PrOs2Si2 (I4/mmm): calculated and measured properties

Volume. Calculations give 17.56 Å³/atom with r²SCAN and 17.73 Å³/atom with GGA-PBE. In the lab it is 17.20 Å³/atom (diffraction).